DFT results

Task: estimate the r2SCAN+D3(BJ) result for Zn2MgO3 [P3m1, #156] (+1.2% uniaxial deformation along [11-20]).
Answer: E(ε) − E(0) 0.641 meV/atom and uniaxial stress σ (positive in tension) 1.453 GPa

Task: estimate the HSE03 result for CuPt4Fe3 [P4/mmm, #123].
Answer: volume 14.0 Å³ per atom

Q: What does PET-OMat-S (machine-learned potential) give for AlReV2 [P42/mmc, #131]?
A: The B0 is 200 GPa.

Q: What does r2SCAN meta-GGA give for BiGaInCoLa [P1, #1]?
A: The volume is 24.6 Å³ per atom.

Q: What does HSE06 hybrid DFT give for AlSnF5 [Immm, #71]?
A: The calculated VBM–CBM gap is 4.96 eV.

Task: estimate the BLYP result for NbAlSr2O6 [C2/m, #12] (constrained to the Sr2TiNbO6 lattice) (remark: doubtful).
Answer: calculated lowest direct band-gap energy E_dir 2.784 eV

Task: estimate the HSE12s result for Cu4Pt3 [R3m, #160].
Answer: calculated VBM–CBM gap 0.00 eV

Task: estimate the r2SCAN meta-GGA result for CoCaSb2 [P4/nmm, #129] (under an applied pressure of 6 GPa).
Answer: magnetic moment 0.21 Bohr magnetons per atom

Task: estimate the DFT (PBEsol) result for Ti2BaO5 [Pnma, #62].
Answer: volume 13.5 Å³ per atom
As measured, Ti2BaO5 (C2) has a volume of 12.70 Å³/atom (293 K, diffraction).

Task: estimate the HSE06 hybrid DFT result for Zn2Cd2MgO5 [P1, #1] (Cm ordering).
Answer: calculated VBM–CBM gap 1.97 eV

Task: estimate the MACE-MPA-0 (machine-learned potential) result for MoCo4Al5 [P4/mmm] (-2% biaxial strain in the (100) plane).
Answer: volume 12.0 Å³ per atom

Q: What does r2SCAN meta-GGA give for In3Al2P2Sb3 [R3m] (+2.4% uniaxial strain along [1-100])?
A: The volume is 29.3 Å³ per atom.

Task: estimate the HSE06 hybrid DFT result for Ga3SbAs2 [I-4m2, #119].
Answer: calculated VBM–CBM gap 0.90 eV

Q: What does SOGGA give for Co4Y2Si3P [P4mm, #99] (spin-paired calculation)?
A: The volume is 13.8 Å³ per atom.

Task: estimate the DFT-LDA result for ZrTe2 [P63mc, #186].
Answer: volume 28.1 Å³ per atom

Task: estimate the MACE-MPA-0 (machine-learned potential) result for Ca2YS3 [P-3m1].
Answer: VRH shear modulus G 45.02 GPa, Hill-averaged Young's modulus 110.0 GPa, single-crystal elastic constant C11 123.4 GPa, single-crystal elastic constant C12 32.72 GPa, single-crystal elastic constant C13 42.63 GPa and single-crystal elastic constant C33 111.1 GPa

Task: estimate the PET-MAD-S 1.6 (machine-learned potential) result for Rb2LiCdF6 [Fm-3m].
Answer: isotropic aggregate VP 3.981 km s⁻¹, aggregate shear-wave velocity VS 2.155 km s⁻¹ and Debye temperature from elastic wave velocities 291.6 K

Task: estimate the DFT (PBEsol) result for ordered Sc0.2Al0.8N [Imm2, #44].
Answer: volume 11.2 Å³ per atom

Q: What does HSE06 hybrid DFT give for MoW5Ta [Fmm2, #42] ((001) biaxial strain, ε = -3%)?
A: The density of states within about 0.2 eV of the Fermi energy is 0.312 states/eV per atom, the E(ε) − E(0) is 48.91 meV/atom and the direction-averaged in-plane stress σip (positive for tension) is -17.54 GPa.

Task: estimate the r2SCAN meta-GGA result for Mg2AgAlTe4 [I-42m].
Answer: hole eff. mass (directional harmonic avg.) 0.496 m_0

Task: estimate the N12-SX result for post-perovskite MgGeO3.
Answer: calculated VBM–CBM gap 5.17 eV
Measurements on MgGeO3 (Pbca) find an optical gap of 5.68 eV (polycrystal, 295 K, diffuse reflectance).

Task: estimate the EAM (force field) result for WTa7 [R-3m, #166].
Answer: B0 206 GPa

Q: What does rev-vdW-DF2 give for CdPb3Se4 [Amm2, #38]?
A: The volume is 27.6 Å³ per atom.

Q: What does rVV10 give for Rb2HCl [P4/mmm]?
A: The calculated lowest direct band-gap energy E_dir is 3.384 eV.